Simulation summary

Q: What does DFT (LDA) give for Pb4CdSnTe6 (P-3m1, no. 164)?
A: The calculated smallest valence-to-conduction band gap at the same k-point is 0.581 eV.

Q: What does DFT (LDA) give for FeZnO2 (C2/m, no. 12) (remark: not the ground state; doubtful)?
A: The electronic DOS in a window of about ±0.4 eV centered on the Fermi energy is 0.638 states/eV per atom.

Q: What does DFT-PBEsol give for Hf2ZrTiO8 (Cmmm, no. 65) (remark: without LO-TO splitting)?
A: The highest optical phonon frequency at Γ is 792 1/cm.

Task: estimate the MACE-MPA-0 (machine-learned potential) result for NaLiTa2O6 (R32, no. 155).
Answer: C44 80.20 GPa, Voigt-Reuss-Hill Poisson ratio ν_VRH 0.246, polycrystalline longitudinal sound velocity 6.049 km s⁻¹, transverse sound velocity v_t of the polycrystalline aggregate 3.510 km s⁻¹ and Debye characteristic temperature from elastic data 511.8 K

Task: estimate the GFN1-xTB (tight binding) result for 3C-carborundum (F-43m, no. 216).
Answer: calculated smallest valence-to-conduction band gap at the same k-point 3.830 eV
Experiment gives it a smallest direct gap of 6.0 eV (cubic, 300 K).

Q: What does SevenNet-l3i5 (machine-learned potential) give for W4VN5 (I4/m, no. 87) (remark: without LO-TO splitting)?
A: The highest optical phonon frequency at Γ is 542 1/cm.

Q: What does PET-OMat-S (machine-learned potential) give for CuCo2Ni (R-3m, no. 166)?
A: The V/N is 11.1 Å^3/atom.

Task: estimate the HSE06@PBE result for Mg2Cd2Te3Se (C2).
Answer: calculated smallest valence-to-conduction band gap at the same k-point 2.207 eV

Task: estimate the DFT-PBEsol result for RuFe6 (C2/m, no. 12).
Answer: V/N 11.4 Å^3/atom

Task: estimate the DFT-PBE result for Li4In2GaAs (R-3m).
Answer: V/N 18.3 Å^3/atom

Task: estimate the PBE+D3(BJ) result for WMoTe4 (P-6m2, no. 187).
Answer: V/N 24.2 Å^3/atom

Q: What does DFT-PBE give for hcp elemental cadmium?
A: The electronic DOS in a window of about ±0.2 eV centered on the Fermi energy is 0.261 states/eV per atom, the Drude plasma energy ħω_p averaged over directions is 7.743 eV, the in-plane Drude plasma frequency is 7.625 eV, the bare c-axis plasma frequency ω_p,c is 7.974 eV, the direction-averaged ρλ is 12.47 10⁻¹⁶ Ω m² and the product of resistivity and electron mean free path in the ab plane is 12.54 10⁻¹⁶ Ω m².

Q: What does rVV10 give for Ge2InSbTe5 (P3m1, no. 156) (+1.5% strain applied along the [1-100] axis)?
A: The strain-induced change in total energy is 0.832 meV/atom and the uniaxial stress (tension positive) is 0.611 GPa.

Task: estimate the GFN1-xTB (tight binding) result for NbMo3S7Se (Pm) (remark: doubtful: it relaxed to a cell whose proportions differ from the given one's by over 8%).
Answer: electronic DOS in a window of about ±0.4 eV centered on the Fermi energy 0.400 states/eV per atom, Hill shear modulus 20.28 GPa, VRH-averaged elastic modulus E 53.78 GPa and Voigt-Reuss-Hill Poisson ratio ν_VRH 0.326

Task: estimate the LDA+U result for Nd3Tl (Pm-3m, no. 221).
Answer: electronic DOS in a window of about ±0.2 eV centered on the Fermi energy 0.983 states/eV per atom, average band velocity magnitude at E_F 3.095 10⁵ m/s, DOS spin polarization near E_F 14.37 % and largest on-site spin moment 3.261 μ_B

Q: What does DFT-PBEsol give for Hg3Zn3S5Se (P3m1, no. 156)?
A: The E_form is -0.45 eV atom⁻¹.

Task: estimate the LAK result for Ir2Pd2AlAs (P4mm, no. 99).
Answer: E_form -0.41 eV atom⁻¹

Q: What does PW91 give for KMgAs (P4/nmm, no. 129) (biaxially strained by -3% in the (100) plane)?
A: The V/N is 26.3 Å^3/atom.

Q: What does DFT-PBE give for Hf2PtNiGe2 (P-4m2, no. 115) (biaxially strained by +1% in the (001) plane)?
A: The lowest zone-center optical phonon frequency (negative if imaginary) is 102.6 1/cm.

Q: What does LAK give for PbGe2Si5 (R3m, no. 160)?
A: The electronic DOS in a window of about ±0.2 eV centered on the Fermi energy is 0.060 states/eV per atom.

Task: estimate the DFT-PBEsol result for CuAlCr4S8 (F-43m, no. 216) (biaxially strained by +1% in the (111) plane).
Answer: cell parameter a 9.856 Å, density ρ 3.851 g cm⁻³, average nearest-neighbor distance ⟨d_NN⟩ 2.298 Å, d_min(Al–first shell) 2.275 Å, longest Al bond length in the first coordination shell 2.286 Å and ε_⊥ (normal to the (111) plane) -0.820 %
Measurements on unstrained CuAlCr4S8 (cubic breathing pyrochlore (A-site ordered spinel), F-43m) find a = 9.903 Å (25 K, powder XRD).

Q: What does PET-OMAD-S (machine-learned potential) give for Ge2SSe (R-3m) (remark: without LO-TO splitting)?
A: The highest optical phonon frequency at Γ is 187 1/cm.

Q: What does GFN1-xTB (tight binding) give for Si (C2/m) (+1.6% biaxial strain in the (001) plane)?
A: The V/N is 23.3 Å^3/atom.
Experiment gives unstrained Si (Fd-3m) a volume of 20.02 Å³/atom (diffraction).

Task: estimate the rigid-ion Morse (force field) result for tin(IV) oxide (C2/c, no. 15).
Answer: V/N 16.8 Å^3/atom
Experiment gives SnO2 (P42/mnm) a volume of 11.92 Å³/atom (diffraction).